Calculated properties

| Compound | Space group | expt. | Method | Remark | Result |
|---|---|---|---|---|---|
| alpha-MnAs | P63/mmc | MnAs (Pnma): volume = 16.73 Å³/atom (diffraction) | PBEsol | - | volume per atom 14.7 Å3/atom |
| tetragonal BiOBr | P4/nmm | a = 3.915, c = 8.076 Å (tetragonal) | PBE+D3 | - | lattice constant a 3.935 Å; cell length c 8.141 Å |
| Gd₃Ga₅O₁₂ garnet | - | C44 = 90.2 GPa (garnet, single crystal, 293 K, sample labelled [100]) | vdW-DF-cx | - | c33 267 GPa; c44 82.5 GPa; c66 82.5 GPa |
| orthorhombic Cs₂CdGe₃S₈ | P2₁2₁2₁ | volume = 28.32 Å³/atom (293 K, diffraction) | vdW-DF3-opt2 | - | volume per atom 27.6 Å3/atom |
| orthorhombic CrC₆O₆ | Pnma | volume = 15.90 Å³/atom (diffraction) | B3LYP | it relaxed far from the starting structure | volume per atom 31.3 Å3/atom |
| body-centered cubic V | - | a = 3.028 Å (contains 0.038 wt% O and 0.021 wt% N, X-ray diffraction) | BEEF-vdW | - | lattice constant a 3.000 Å |
| GaAs | - | C44 = 59.4 GPa (zincblende, single crystal, pure) | HSEsol | - | c33 124 GPa; c44 63.0 GPa; c66 63.0 GPa |
| monoclinic Tl₂TeI₆ | P2₁/c | - | revPBE | it relaxed far from the starting structure | heat of formation -0.41 eV/atom |